Relaxed structures from a DFT study of Au on W's site in WS2 (P63/mmc)

They can include metastable forms and reference structures, such as a clean host or a free molecule. Learned potentials proposed many of the starting structures, and made any amorphous part.

A periodic cell (AuS36W17, charge +1), relaxed in DD-RSH-CAM:
54
Lattice="9.5115 0 0 4.7557 8.2372 0 0 0 12.4942" pbc="T T T"
S 1.641 0.834 1.516
S 9.428 3.832 1.515
S 7.883 6.436 1.524
S 4.699 0.941 1.569
S 7.796 0.885 1.551
S 3.091 3.663 1.568
S 6.298 3.662 1.561
S 4.694 6.444 1.559
S 11.042 6.426 1.555
W 3.111 1.806 3.115
W 6.274 1.808 3.112
W 4.693 4.588 3.102
W 7.891 4.644 3.081
W 11.002 4.619 3.105
W 6.339 7.332 3.08
W 9.454 7.339 3.099
W 12.58 7.346 3.099
Au 9.447 1.837 3.705
S 3.101 3.677 4.645
S 6.297 3.682 4.638
S 4.704 6.436 4.633
S 4.7 0.923 4.657
S 7.878 6.43 4.668
S 11.034 6.431 4.657
S 1.746 0.783 4.773
S 7.651 0.803 4.798
S 9.436 3.946 4.763
S 3.177 1.836 7.864
S 6.34 1.836 7.865
S 9.515 1.834 7.856
S 4.758 4.581 7.863
S 7.925 4.582 7.862
S 11.102 4.581 7.861
S 6.343 7.322 7.864
S 9.513 7.327 7.862
S 12.686 7.323 7.863
W 1.593 0.924 9.41
W 4.764 0.924 9.414
W 7.934 0.925 9.409
W 3.178 3.671 9.414
W 6.348 3.67 9.414
W 9.519 3.671 9.407
W 4.763 6.415 9.414
W 7.934 6.415 9.413
W 11.104 6.416 9.411
S 3.17 1.833 10.962
S 6.347 1.833 10.963
S 9.514 1.836 10.957
S 4.758 4.581 10.963
S 7.931 4.58 10.959
S 11.096 4.581 10.96
S 6.343 7.328 10.96
S 9.515 7.325 10.96
S 12.682 7.329 10.96

A periodic cell (AuS36W17, net moment 1 μB), relaxed in DD-RSH-CAM:
54
Lattice="9.5115 0 0 4.7557 8.2372 0 0 0 12.4942" pbc="T T T"
S 4.769 0.86 1.502
S 7.969 6.375 1.529
S 1.761 0.831 1.558
S 7.8 0.911 1.583
S 3.146 3.654 1.591
S 6.322 3.681 1.573
S 9.488 3.733 1.56
S 4.751 6.426 1.587
S 11.071 6.376 1.557
Au 9.532 1.313 3.118
W 3.29 1.799 3.123
W 6.214 1.853 3.125
W 4.742 4.583 3.124
W 7.879 4.605 3.128
W 11.057 4.59 3.127
W 6.46 7.234 3.122
W 9.51 7.293 3.124
W 12.594 7.273 3.122
S 1.754 0.836 4.682
S 4.766 0.858 4.745
S 7.805 0.915 4.657
S 3.148 3.652 4.659
S 6.32 3.68 4.679
S 9.489 3.74 4.699
S 4.751 6.428 4.658
S 7.967 6.379 4.72
S 11.073 6.38 4.691
S 3.169 1.82 7.822
S 6.34 1.821 7.822
S 9.51 1.819 7.819
S 4.752 4.567 7.819
S 7.924 4.564 7.819
S 11.094 4.564 7.818
S 6.339 7.309 7.822
S 9.511 7.31 7.822
S 12.679 7.311 7.82
W 1.587 0.908 9.371
W 4.759 0.908 9.372
W 7.931 0.909 9.371
W 3.172 3.656 9.37
W 6.343 3.657 9.371
W 9.514 3.654 9.37
W 4.757 6.4 9.371
W 7.929 6.397 9.37
W 11.1 6.397 9.371
S 3.168 1.82 10.92
S 6.34 1.82 10.92
S 9.51 1.819 10.923
S 4.752 4.566 10.922
S 7.924 4.563 10.922
S 11.094 4.563 10.923
S 6.339 7.309 10.92
S 9.511 7.308 10.919
S 12.679 7.31 10.921

A periodic cell (AuS36W17, charge -1), relaxed in DD-RSH-CAM:
54
Lattice="9.5115 0 0 4.7557 8.2372 0 0 0 12.4942" pbc="T T T"
S 1.586 0.827 1.538
S 7.826 0.851 1.542
S 4.694 6.315 1.51
S 7.881 6.412 1.544
S 4.686 0.926 1.551
S 3.043 3.631 1.616
S 6.352 3.635 1.606
S 9.439 3.866 1.573
S 11.018 6.4 1.561
W 3.1 1.759 3.11
W 6.282 1.766 3.088
W 4.693 4.529 3.109
W 6.26 7.24 3.052
W 12.642 7.256 3.053
W 9.445 7.362 3.109
W 7.913 4.679 3.174
W 10.986 4.654 3.188
Au 9.494 2.229 3.626
S 6.309 3.625 4.649
S 4.692 6.361 4.626
S 1.595 0.8 4.676
S 7.836 0.837 4.652
S 4.708 0.931 4.665
S 3.097 3.625 4.665
S 7.832 6.51 4.676
S 11.083 6.524 4.663
S 9.442 4.2 4.963
S 3.172 1.826 7.854
S 6.343 1.826 7.855
S 9.513 1.828 7.851
S 4.758 4.572 7.856
S 7.919 4.577 7.861
S 11.104 4.577 7.856
S 6.341 7.319 7.858
S 9.512 7.319 7.856
S 12.686 7.319 7.856
W 1.592 0.917 9.406
W 4.762 0.918 9.406
W 7.934 0.917 9.406
W 3.177 3.66 9.406
W 6.346 3.659 9.408
W 9.518 3.665 9.402
W 4.762 6.407 9.408
W 7.931 6.41 9.409
W 11.106 6.41 9.406
S 3.171 1.825 10.959
S 6.344 1.823 10.96
S 9.514 1.831 10.955
S 4.756 4.568 10.958
S 7.928 4.571 10.956
S 11.098 4.573 10.955
S 6.341 7.322 10.959
S 9.516 7.32 10.957
S 12.684 7.321 10.959

A periodic cell (AuS36W17, charge -2, net moment 1 μB), relaxed in DD-RSH-CAM:
54
Lattice="9.5115 0 0 4.7557 8.2372 0 0 0 12.4942" pbc="T T T"
S 4.714 0.934 1.523
S 7.704 0.924 1.518
S 9.463 3.794 1.502
S 7.924 6.457 1.543
S 1.68 0.944 1.639
S 3.162 3.715 1.576
S 6.292 3.735 1.558
S 11.051 6.43 1.563
S 4.737 6.519 1.606
W 6.187 1.899 3.11
W 11.077 4.608 3.093
W 4.73 4.656 3.119
W 7.876 4.655 3.085
W 9.477 7.346 3.122
W 12.562 7.342 3.133
Au 9.466 1.366 3.239
W 3.258 1.885 3.155
W 6.43 7.335 3.154
S 9.463 3.7 4.622
S 4.75 0.928 4.736
S 7.689 0.907 4.716
S 3.151 3.739 4.665
S 6.312 3.735 4.651
S 7.954 6.4 4.698
S 11.035 6.385 4.667
S 4.729 6.491 4.67
S 1.83 0.858 4.807
S 3.167 1.836 7.827
S 6.335 1.835 7.828
S 9.505 1.835 7.823
S 4.749 4.581 7.825
S 7.922 4.577 7.824
S 11.089 4.578 7.824
S 6.336 7.323 7.826
S 9.506 7.326 7.827
S 12.673 7.326 7.825
W 1.584 0.923 9.375
W 4.754 0.924 9.38
W 7.925 0.923 9.378
W 3.168 3.67 9.379
W 6.34 3.671 9.378
W 9.51 3.669 9.379
W 4.754 6.415 9.377
W 7.925 6.411 9.378
W 11.096 6.41 9.38
S 3.162 1.833 10.931
S 6.336 1.834 10.931
S 9.506 1.833 10.93
S 4.75 4.582 10.931
S 7.922 4.577 10.933
S 11.088 4.577 10.935
S 6.335 7.326 10.929
S 9.506 7.322 10.93
S 12.675 7.326 10.93

A periodic cell (AuS36W17, charge -3), relaxed in DD-RSH-CAM:
54
Lattice="9.5115 0 0 4.7557 8.2372 0 0 0 12.4942" pbc="T T T"
S 4.777 0.879 1.468
S 7.959 6.402 1.547
S 11.061 6.412 1.525
S 1.73 0.884 1.576
S 7.794 0.899 1.578
S 3.148 3.659 1.587
S 6.341 3.683 1.58
S 9.505 3.742 1.561
S 4.761 6.399 1.584
Au 9.5 1.24 3.135
W 3.315 1.803 3.122
W 6.19 1.84 3.128
W 4.744 4.578 3.123
W 7.935 4.619 3.116
W 11.074 4.643 3.118
W 6.428 7.228 3.127
W 12.585 7.214 3.125
W 9.512 7.336 3.122
S 1.729 0.876 4.674
S 7.78 0.899 4.681
S 3.142 3.661 4.654
S 6.347 3.688 4.662
S 9.511 3.726 4.665
S 4.759 6.396 4.669
S 7.962 6.395 4.697
S 11.059 6.407 4.72
S 4.765 0.876 4.782
S 3.171 1.829 7.819
S 6.341 1.823 7.816
S 9.512 1.831 7.815
S 4.757 4.573 7.812
S 7.924 4.57 7.814
S 11.092 4.571 7.812
S 6.337 7.314 7.819
S 9.512 7.316 7.816
S 12.678 7.32 7.814
W 1.589 0.915 9.369
W 4.76 0.911 9.371
W 7.931 0.918 9.371
W 3.174 3.667 9.371
W 6.342 3.657 9.371
W 9.514 3.664 9.373
W 4.755 6.406 9.371
W 7.93 6.404 9.372
W 11.098 6.404 9.371
S 3.17 1.83 10.924
S 6.34 1.824 10.929
S 9.514 1.829 10.927
S 4.757 4.575 10.93
S 7.923 4.57 10.928
S 11.094 4.573 10.929
S 6.337 7.317 10.924
S 9.513 7.317 10.928
S 12.678 7.32 10.926

A periodic cell (AuS36W17, charge -1, net moment 2 μB), relaxed in DD-RSH-CAM with forces of up to 0.24 eV/Å left:
54
Lattice="9.5115 0 0 4.7557 8.2372 0 0 0 12.4942" pbc="T T T"
S 1.623 0.846 1.512
S 4.706 0.909 1.536
S 7.797 0.861 1.53
S 4.694 6.373 1.531
S 3.068 3.644 1.608
S 6.324 3.651 1.601
S 9.439 3.801 1.564
S 7.892 6.395 1.555
S 11.015 6.384 1.569
W 3.151 1.777 3.112
W 6.242 1.788 3.11
W 4.692 4.558 3.114
W 6.3 7.295 3.051
W 12.608 7.293 3.061
W 9.452 7.353 3.111
W 7.891 4.64 3.164
W 11.003 4.623 3.177
Au 9.454 2.13 3.676
S 4.701 6.41 4.62
S 1.637 0.823 4.684
S 7.767 0.836 4.7
S 4.706 0.91 4.694
S 3.108 3.643 4.666
S 6.29 3.652 4.661
S 7.84 6.485 4.67
S 11.07 6.49 4.663
S 9.442 4.131 4.932
S 9.514 1.829 7.848
S 3.174 1.828 7.852
S 6.343 1.828 7.852
S 4.758 4.575 7.852
S 7.921 4.579 7.857
S 11.104 4.577 7.854
S 6.342 7.321 7.854
S 9.513 7.321 7.854
S 12.686 7.321 7.852
W 1.592 0.919 9.403
W 4.764 0.919 9.404
W 7.934 0.919 9.402
W 3.179 3.663 9.403
W 6.346 3.662 9.404
W 9.518 3.666 9.4
W 4.763 6.409 9.403
W 7.931 6.411 9.406
W 11.106 6.411 9.403
S 3.172 1.828 10.955
S 6.346 1.827 10.956
S 9.514 1.831 10.953
S 4.758 4.573 10.955
S 7.929 4.573 10.953
S 11.099 4.574 10.953
S 6.342 7.323 10.955
S 9.515 7.32 10.954
S 12.685 7.323 10.954

A periodic cell (AuS36W17, charge -1), relaxed in DD-RSH-CAM with forces of up to 0.21 eV/Å left:
54
Lattice="9.5115 0 0 4.7557 8.2372 0 0 0 12.4942" pbc="T T T"
S 1.603 0.824 1.54
S 7.816 0.85 1.549
S 4.69 0.926 1.55
S 4.694 6.33 1.512
S 7.886 6.409 1.537
S 3.046 3.633 1.618
S 6.346 3.639 1.607
S 9.434 3.859 1.583
S 11.014 6.392 1.56
W 3.108 1.76 3.111
W 6.274 1.772 3.094
W 4.694 4.542 3.109
W 6.275 7.24 3.051
W 12.631 7.258 3.055
W 9.445 7.358 3.107
W 7.905 4.684 3.171
W 10.984 4.651 3.188
Au 9.483 2.187 3.654
S 4.693 6.379 4.623
S 1.63 0.798 4.685
S 7.808 0.835 4.661
S 4.709 0.927 4.665
S 3.1 3.629 4.664
S 6.303 3.633 4.651
S 7.839 6.503 4.679
S 11.076 6.513 4.663
S 9.442 4.198 4.957
S 9.513 1.829 7.849
S 3.173 1.828 7.852
S 6.343 1.827 7.853
S 4.758 4.573 7.854
S 7.919 4.578 7.859
S 11.104 4.577 7.854
S 6.342 7.319 7.856
S 9.513 7.32 7.855
S 12.686 7.32 7.854
W 1.592 0.918 9.403
W 4.762 0.919 9.404
W 7.933 0.918 9.404
W 3.177 3.661 9.404
W 6.346 3.66 9.406
W 9.518 3.666 9.399
W 4.762 6.407 9.406
W 7.931 6.41 9.407
W 11.106 6.41 9.404
S 3.171 1.826 10.956
S 6.345 1.824 10.957
S 9.514 1.832 10.953
S 4.757 4.57 10.955
S 7.929 4.572 10.953
S 11.098 4.573 10.952
S 6.342 7.322 10.956
S 9.516 7.321 10.955
S 12.685 7.322 10.956

A periodic cell (AuS36W17, charge -3, net moment 2 μB), relaxed in DD-RSH-CAM with forces of up to 0.15 eV/Å left:
54
Lattice="9.5115 0 0 4.7557 8.2372 0 0 0 12.4942" pbc="T T T"
S 1.764 0.869 1.536
S 4.759 0.885 1.505
S 7.745 0.887 1.525
S 9.499 3.722 1.55
S 7.958 6.391 1.548
S 3.166 3.668 1.583
S 6.33 3.683 1.574
S 4.758 6.44 1.593
S 11.072 6.388 1.553
Au 9.497 1.287 3.139
W 3.29 1.819 3.127
W 6.208 1.84 3.121
W 4.749 4.596 3.12
W 7.916 4.607 3.113
W 11.088 4.596 3.118
W 6.445 7.276 3.127
W 9.507 7.312 3.122
W 12.588 7.276 3.126
S 1.78 0.856 4.733
S 4.765 0.882 4.742
S 7.736 0.877 4.731
S 3.165 3.672 4.661
S 6.335 3.684 4.66
S 9.5 3.701 4.668
S 4.758 6.434 4.658
S 7.961 6.381 4.694
S 11.069 6.378 4.69
S 3.17 1.826 7.817
S 6.341 1.824 7.818
S 9.511 1.828 7.816
S 4.755 4.574 7.815
S 7.926 4.57 7.815
S 11.095 4.569 7.813
S 6.34 7.316 7.817
S 9.511 7.319 7.817
S 12.677 7.32 7.814
W 1.59 0.912 9.37
W 4.758 0.916 9.373
W 7.929 0.913 9.371
W 3.172 3.662 9.372
W 6.344 3.659 9.371
W 9.515 3.664 9.372
W 4.756 6.408 9.371
W 7.927 6.403 9.371
W 11.101 6.401 9.371
S 3.168 1.825 10.928
S 6.342 1.824 10.929
S 9.512 1.827 10.926
S 4.756 4.574 10.928
S 7.924 4.57 10.927
S 11.094 4.57 10.929
S 6.34 7.317 10.926
S 9.512 7.316 10.925
S 12.677 7.319 10.927

A periodic cell (AuS36W17, charge -2, net moment 3 μB), relaxed in DD-RSH-CAM with forces of up to 0.12 eV/Å left:
54
Lattice="9.5115 0 0 4.7557 8.2372 0 0 0 12.4942" pbc="T T T"
S 4.738 0.92 1.499
S 9.479 3.842 1.483
S 7.908 6.471 1.546
S 11.068 6.481 1.537
S 1.706 0.929 1.572
S 7.768 0.961 1.578
S 3.123 3.688 1.589
S 6.296 3.717 1.567
S 4.73 6.488 1.608
W 3.27 1.822 3.136
W 6.176 1.87 3.131
W 4.715 4.627 3.119
W 7.886 4.653 3.073
W 11.043 4.681 3.086
W 6.397 7.326 3.149
W 12.577 7.334 3.144
W 9.492 7.362 3.117
Au 9.484 1.411 3.268
S 3.107 3.704 4.637
S 6.322 3.73 4.644
S 9.488 3.733 4.609
S 7.942 6.406 4.682
S 11.042 6.429 4.692
S 4.728 6.458 4.668
S 1.807 0.86 4.791
S 4.745 0.907 4.753
S 7.675 0.902 4.775
S 3.167 1.834 7.828
S 6.334 1.834 7.829
S 9.505 1.835 7.823
S 4.749 4.58 7.825
S 7.921 4.577 7.825
S 11.088 4.577 7.824
S 6.335 7.322 7.826
S 9.505 7.325 7.828
S 12.674 7.326 7.825
W 1.584 0.922 9.376
W 4.754 0.922 9.381
W 7.925 0.922 9.378
W 3.168 3.669 9.378
W 6.339 3.669 9.379
W 9.509 3.668 9.38
W 4.753 6.414 9.378
W 7.924 6.411 9.379
W 11.095 6.411 9.379
S 3.162 1.833 10.931
S 6.337 1.832 10.933
S 9.506 1.832 10.932
S 4.749 4.58 10.932
S 7.92 4.577 10.933
S 11.09 4.578 10.933
S 6.334 7.325 10.93
S 9.507 7.321 10.931
S 12.675 7.326 10.931

A periodic cell (AuS36W17, net moment 3 μB), relaxed in DD-RSH-CAM:
54
Lattice="9.5115 0 0 4.7557 8.2372 0 0 0 12.4942" pbc="T T T"
S 1.717 0.859 1.549
S 4.765 0.874 1.518
S 7.951 6.401 1.545
S 11.075 6.404 1.544
S 7.813 0.897 1.558
S 3.147 3.654 1.59
S 6.346 3.669 1.586
S 9.497 3.76 1.55
S 4.754 6.397 1.582
Au 9.504 1.337 3.118
W 3.257 1.8 3.122
W 6.243 1.823 3.125
W 4.745 4.57 3.124
W 7.939 4.62 3.127
W 11.061 4.619 3.125
W 6.414 7.248 3.123
W 9.513 7.311 3.124
W 12.612 7.257 3.122
S 1.71 0.863 4.69
S 4.762 0.873 4.729
S 7.816 0.9 4.686
S 3.147 3.653 4.658
S 6.346 3.668 4.664
S 9.498 3.765 4.704
S 4.753 6.399 4.665
S 7.951 6.404 4.704
S 11.078 6.407 4.703
S 3.17 1.825 7.822
S 6.34 1.825 7.822
S 9.51 1.826 7.819
S 4.754 4.571 7.819
S 7.924 4.57 7.82
S 11.094 4.57 7.818
S 6.339 7.315 7.821
S 9.51 7.316 7.822
S 12.681 7.316 7.82
W 1.588 0.914 9.371
W 4.759 0.913 9.371
W 7.931 0.914 9.371
W 3.173 3.661 9.371
W 6.344 3.661 9.371
W 9.514 3.66 9.371
W 4.759 6.405 9.371
W 7.929 6.403 9.371
W 11.101 6.404 9.37
S 3.169 1.825 10.92
S 6.341 1.825 10.92
S 9.51 1.826 10.922
S 4.753 4.571 10.922
S 7.925 4.57 10.922
S 11.094 4.57 10.922
S 6.339 7.315 10.921
S 9.51 7.314 10.919
S 12.68 7.316 10.921

A periodic cell (AuS36W17, charge -1), relaxed in HSE06 with forces of up to 0.13 eV/Å left:
54
Lattice="9.5115 0 0 4.7557 8.2372 0 0 0 12.4942" pbc="T T T"
S 2.076 0.685 1.278
S 4.911 0.946 1.586
S 7.868 0.977 1.595
S 3.153 3.719 1.584
S 6.327 3.732 1.621
S 9.484 3.81 1.588
S 8.029 6.367 1.573
S 4.766 6.495 1.596
S 11.141 6.458 1.583
Au 9.897 1.675 2.613
W 3.236 1.793 3.053
W 4.743 4.643 3.135
W 11.057 4.656 3.148
W 9.571 7.342 3.139
W 6.483 7.355 3.068
W 6.322 1.929 3.191
W 7.877 4.64 3.196
W 12.654 7.403 3.156
S 3.14 3.666 4.63
S 4.797 6.531 4.634
S 1.765 0.853 4.659
S 4.763 0.954 4.68
S 7.87 0.955 4.709
S 6.287 3.756 4.734
S 9.505 3.809 4.71
S 7.964 6.464 4.7
S 11.131 6.455 4.699
S 3.165 1.827 7.787
S 6.339 1.827 7.784
S 9.51 1.826 7.789
S 4.747 4.576 7.786
S 7.923 4.572 7.786
S 11.09 4.574 7.785
S 6.336 7.32 7.79
S 9.509 7.319 7.787
S 12.676 7.322 7.785
W 1.588 0.916 9.341
W 4.758 0.918 9.335
W 7.927 0.918 9.337
W 3.169 3.665 9.335
W 6.339 3.663 9.334
W 9.512 3.662 9.337
W 4.753 6.409 9.336
W 7.927 6.406 9.335
W 11.098 6.408 9.337
S 3.173 1.832 10.882
S 6.337 1.829 10.884
S 9.508 1.827 10.89
S 4.75 4.573 10.885
S 7.921 4.571 10.883
S 11.092 4.573 10.886
S 6.336 7.311 10.882
S 9.508 7.319 10.885
S 12.676 7.32 10.886

A periodic cell (AuS36W17, charge -1), relaxed in DD-RSH-CAM with forces of up to 0.13 eV/Å left:
54
Lattice="9.5115 0 0 4.7557 8.2372 0 0 0 12.4942" pbc="T T T"
S 2.075 0.685 1.277
S 4.907 0.947 1.587
S 7.859 0.97 1.585
S 3.155 3.72 1.582
S 6.331 3.731 1.62
S 9.487 3.824 1.578
S 8.026 6.372 1.571
S 4.767 6.495 1.594
S 11.141 6.459 1.581
Au 9.884 1.684 2.623
W 3.232 1.796 3.056
W 4.745 4.642 3.134
W 11.059 4.656 3.146
W 9.569 7.342 3.139
W 6.481 7.353 3.071
W 6.324 1.925 3.19
W 7.881 4.643 3.195
W 12.656 7.4 3.154
S 3.142 3.668 4.633
S 4.797 6.529 4.637
S 1.774 0.846 4.67
S 4.763 0.955 4.679
S 7.872 0.955 4.709
S 6.29 3.754 4.734
S 9.507 3.811 4.71
S 7.964 6.464 4.703
S 11.132 6.455 4.699
S 3.165 1.826 7.786
S 6.339 1.827 7.783
S 9.51 1.825 7.788
S 4.747 4.575 7.785
S 7.923 4.571 7.785
S 11.089 4.573 7.784
S 6.336 7.32 7.789
S 9.509 7.319 7.786
S 12.676 7.322 7.784
W 1.588 0.916 9.341
W 4.758 0.918 9.335
W 7.927 0.918 9.337
W 3.169 3.664 9.335
W 6.34 3.663 9.334
W 9.512 3.662 9.337
W 4.753 6.409 9.336
W 7.927 6.406 9.335
W 11.098 6.407 9.337
S 3.173 1.831 10.884
S 6.337 1.829 10.885
S 9.507 1.826 10.892
S 4.75 4.572 10.886
S 7.92 4.571 10.885
S 11.092 4.573 10.888
S 6.336 7.31 10.884
S 9.508 7.318 10.886
S 12.676 7.319 10.888

A periodic cell (AuS36W17, atomic moments summing to 0.8 μB), relaxed in r2SCAN+rVV10:
54
Lattice="9.5115 0 0 4.7557 8.2372 0 0 0 12.4942" pbc="T T T"
S 1.634 0.859 1.545
S 11.053 6.443 1.492
S 7.925 6.451 1.518
S 7.87 0.811 1.572
S 4.722 0.913 1.551
S 6.354 3.65 1.579
S 3.151 3.65 1.58
S 9.528 3.836 1.553
S 4.762 6.383 1.558
W 3.163 1.796 3.119
W 6.265 1.782 3.125
Au 9.058 2.104 3.13
W 4.754 4.567 3.123
W 7.914 4.715 3.125
W 11.132 4.698 3.124
W 12.639 7.195 3.122
W 6.349 7.264 3.119
W 9.49 7.333 3.123
S 7.864 0.809 4.683
S 1.627 0.862 4.69
S 4.717 0.912 4.695
S 3.151 3.647 4.665
S 6.353 3.65 4.67
S 9.528 3.844 4.702
S 4.763 6.384 4.685
S 7.922 6.454 4.727
S 11.056 6.445 4.755
S 3.158 1.833 7.809
S 6.33 1.832 7.81
S 9.501 1.834 7.809
S 4.746 4.577 7.81
S 7.914 4.58 7.812
S 11.087 4.579 7.812
S 6.329 7.326 7.811
S 9.5 7.328 7.813
S 12.673 7.325 7.812
W 1.578 0.923 9.371
W 4.748 0.925 9.37
W 7.921 0.924 9.37
W 3.165 3.666 9.371
W 6.334 3.667 9.371
W 9.504 3.668 9.37
W 4.751 6.412 9.37
W 7.918 6.416 9.371
W 11.09 6.415 9.37
S 3.159 1.833 10.932
S 6.33 1.832 10.931
S 9.501 1.834 10.932
S 4.746 4.576 10.931
S 7.914 4.579 10.928
S 11.087 4.579 10.928
S 6.329 7.325 10.93
S 9.501 7.327 10.928
S 12.673 7.324 10.928

A periodic cell (AuS36W17, atomic moments summing to 0.8 μB), relaxed in r2SCAN+rVV10 with forces of up to 0.23 eV/Å left:
54
Lattice="9.5115 0 0 4.7557 8.2372 0 0 0 12.4942" pbc="T T T"
S 4.779 0.912 1.545
S 9.487 3.812 1.55
S 7.968 6.44 1.494
S 11.098 6.438 1.532
S 1.655 0.818 1.56
S 7.869 0.865 1.554
S 6.37 3.648 1.575
S 3.176 3.658 1.58
S 4.757 6.398 1.568
W 3.235 1.787 3.125
W 6.322 1.803 3.121
Au 9.974 2.11 3.13
W 4.775 4.573 3.123
W 7.882 4.714 3.126
W 11.099 4.675 3.124
W 6.402 7.2 3.122
W 9.52 7.331 3.123
W 12.66 7.28 3.119
S 1.66 0.818 4.694
S 4.785 0.911 4.701
S 7.876 0.867 4.68
S 6.369 3.646 4.67
S 3.178 3.659 4.668
S 9.486 3.821 4.705
S 4.756 6.399 4.674
S 11.102 6.44 4.713
S 7.966 6.443 4.753
S 3.177 1.833 7.81
S 6.348 1.833 7.809
S 9.517 1.834 7.809
S 4.761 4.577 7.811
S 7.931 4.578 7.813
S 11.104 4.58 7.811
S 6.346 7.325 7.814
S 9.521 7.327 7.812
S 12.689 7.326 7.809
W 1.598 0.925 9.371
W 4.77 0.925 9.37
W 7.941 0.923 9.371
W 3.184 3.668 9.371
W 6.354 3.666 9.371
W 9.526 3.669 9.37
W 4.767 6.414 9.37
W 7.941 6.415 9.37
W 11.114 6.415 9.371
S 3.177 1.832 10.931
S 6.349 1.832 10.932
S 9.517 1.834 10.932
S 4.761 4.577 10.93
S 7.932 4.578 10.928
S 11.104 4.579 10.929
S 6.346 7.325 10.927
S 9.521 7.326 10.929
S 12.689 7.325 10.932

A periodic cell (AuS36W17, charge -2, atomic moments summing to 0.7 μB), relaxed in r2SCAN+rVV10 with forces of up to 0.11 eV/Å left:
54
Lattice="9.5115 0 0 4.7557 8.2372 0 0 0 12.4942" pbc="T T T"
S 4.685 0.911 1.541
S 7.769 0.853 1.483
S 9.408 3.8 1.541
S 7.894 6.431 1.522
S 11.027 6.408 1.535
S 1.589 0.806 1.567
S 3.089 3.645 1.599
S 6.289 3.667 1.562
S 4.707 6.405 1.563
W 6.259 1.814 3.078
W 4.696 4.573 3.117
W 7.835 4.682 3.126
W 11.022 4.654 3.142
W 6.354 7.231 3.135
W 9.457 7.322 3.12
W 12.595 7.294 3.08
W 3.166 1.78 3.152
Au 9.927 2.097 3.248
S 7.878 0.909 4.597
S 4.76 0.913 4.69
S 6.292 3.646 4.651
S 3.112 3.665 4.679
S 4.685 6.415 4.657
S 7.907 6.426 4.729
S 11.064 6.454 4.694
S 1.711 0.752 4.818
S 9.402 3.882 4.79
S 3.165 1.831 7.817
S 6.336 1.829 7.816
S 9.503 1.832 7.815
S 4.747 4.577 7.817
S 7.915 4.578 7.82
S 11.088 4.579 7.816
S 6.331 7.32 7.82
S 9.504 7.324 7.82
S 12.673 7.326 7.815
W 1.583 0.921 9.377
W 4.753 0.924 9.381
W 7.922 0.921 9.381
W 3.165 3.666 9.38
W 6.336 3.664 9.381
W 9.508 3.668 9.379
W 4.75 6.412 9.381
W 7.921 6.412 9.381
W 11.097 6.41 9.381
S 3.16 1.829 10.943
S 6.335 1.829 10.947
S 9.504 1.831 10.941
S 4.746 4.575 10.943
S 7.917 4.576 10.941
S 11.088 4.575 10.943
S 6.331 7.325 10.942
S 9.506 7.322 10.942
S 12.674 7.325 10.945
